First-principles data

With r2SCAN meta-GGA, we obtain for Mn3Fe2Se6 [C2] a largest site-resolved magnetic moment of 4.18 Bohr magnetons, a magnetisation μ_0M of 0.00 T and an energy advantage of parallel spin alignment over the best alternative arrangement of -313 meV per magnetic atom.

Calculations on Cs2NaBi [Fm-3m] with r2SCAN+rVV10 yield a formation energy from the elements of -0.3 eV/atom.

With DFT (PBE), we obtain for Na2EuHg2 [P-3m1] a formation energy from the elements of -0.3 eV/atom.

With an optimally tuned hybrid, we obtain for orthorhombic magnesium silicon nitride a computed VBM–CBM gap of 6.4 eV. In the lab, it shows a band gap of 5.6 eV (wurtzite-type superstructure, orthorhombic, powder, X-ray absorption and emission spectroscopy).

Calculations on AgAuF8 [P-1] with DFT (PBE) yield a computed direct gap E_g^dir of 0.28 eV.

With r2SCAN+rVV10, we obtain for Rb2Tl8S5 [C2/m] a computed VBM–CBM gap of 0.7 eV.

Calculations on AgCoF5 [C2/c] with r2SCAN meta-GGA yield a density of 4.53 g cm⁻³, a decomposition energy ΔE_d (compound minus competing phases) of 0 meV atom⁻¹ and a crystal binding energy relative to isolated atoms of 3.52 eV/atom.

Calculations on tetracobalt nitride [Cmcm] with DFT (PBE) yield an average volume per atom of 10 Å³ per atom.

With r2SCAN+U+rVV10, we obtain for KVWCl6 [P1] a largest site-resolved magnetic moment of 2.41 Bohr magnetons, a magnetisation μ_0M of 0.00 T and an energy advantage of parallel spin alignment over the best alternative arrangement of -153 meV per magnetic atom.

With DFT (PBE), we obtain for Li5MnO3 [C2/m] a density of 2.71 g cm⁻³, a decomposition energy ΔE_d (compound minus competing phases) of 158 meV atom⁻¹, a crystal binding energy relative to isolated atoms of 3.92 eV/atom and a density of states at the Fermi level of 0.24 per eV per atom.

With HSE06 hybrid DFT, we obtain for Na3AuO [Pm-3m] a computed direct gap E_g^dir of 1.81 eV.

Calculations on Tm2TeO6 [P321] with r2SCAN+rVV10 (remark: 4f levels left out) yield a computed direct gap E_g^dir of 4.20 eV.

Calculations on silver hexachlororhenate(IV) [R-3] (transition: Néel) with r2SCAN linear response yield a paramagnetic Curie temperature θ_p from linear-response theory of -114 K.

Calculations on Eu3(BO3)2 [C2/m] with r2SCAN meta-GGA yield an average volume per atom of 13 Å³ per atom. Measurements on Eu3(BO3)2 (R-3c) find a volume of 13.54 Å³/atom (diffraction).

With PBE+U, we obtain for Y5Fe2O12 [C2/m] a formation energy from the elements of -3.0 eV/atom.

Calculations on EuB2O3F2 [P6_3cm] with r2SCAN meta-GGA yield a formation energy from the elements of -3.1 eV/atom.